Simulation summary

| compound | symmetry | observed | functional | formation energy [eV per atom] |
|---|---|---|---|---|
| GeTi7 | C2/m | - | r²SCAN | -0.17 |
| TiF4 (titanium tetrafluoride) | P-421m | TiF4 (Pnma): formation enthalpy = -1647 kJ/mol, or -3.414 eV per atom (at 298 K) | r2SCAN+U+rVV10 | -3.58 |